corundum-type Co4Nb2O9: theory against experiment

### Highest zone-center phonon (calculated without LO-TO splitting)
| source | value | notes |
|---|---|---|
| r²SCAN+U | 780 cm⁻¹ | calculated |
| measured | 781 cm⁻¹ | polycrystal, 295 K, Raman |

### Volume
| source | value | notes |
|---|---|---|
| r²SCAN+U | 10.93 Å³/atom | calculated |
| PBE+U | 11.21 Å³/atom | calculated |
| r2SCAN meta-GGA | 10.76 Å³/atom | calculated |
| r²SCAN+D4 | 10.69 Å³/atom | calculated |
| HSEsol | 10.54 Å³/atom | calculated |
| HSE06 hybrid DFT | 10.87 Å³/atom | calculated |
| B3LYP | 11.2 Å³/atom | calculated |
| BLYP | 11.31 Å³/atom | calculated |
| DFT (PBE) | 10.81 Å³/atom | calculated |
| PBE0 | 10.87 Å³/atom | calculated |
| DFT (PBEsol) | 10.2 Å³/atom | calculated |
| DFT-LDA | 9.32 Å³/atom | calculated |
| r²SCANh | 10.77 Å³/atom | calculated |
| revPBE | 11.14 Å³/atom | calculated |
| measured | 10.93 Å³/atom | 297 K, diffraction |
| measured | 10.96 Å³/atom | diffraction |

### Lattice constant a
| source | value | notes |
|---|---|---|
| DFT (PBEsol) | 5 Å | calculated |
| r²SCAN0 | 5.154 Å | calculated |
| revPBE | 5.178 Å | calculated |
| B3LYP | 5.216 Å | calculated |
| PBE0 | 5.169 Å | calculated |
| r²SCAN+rVV10 | 5.123 Å | calculated |
| r2SCAN meta-GGA | 5.141 Å | calculated |
| r²SCAN+U | 5.183 Å | calculated |
| r²SCAN+D4 | 5.13 Å | calculated |
| HSEsol | 5.115 Å | calculated |
| PBE+U | 5.218 Å | calculated |
| DFT-LDA | 4.739 Å | calculated |
| HSE06 hybrid DFT | 5.169 Å | calculated |
| r²SCANh | 5.152 Å | calculated |
| measured | 5.174 Å | 297 K, diffraction |
| measured | 5.177 Å | Nb2Mn4O9 type |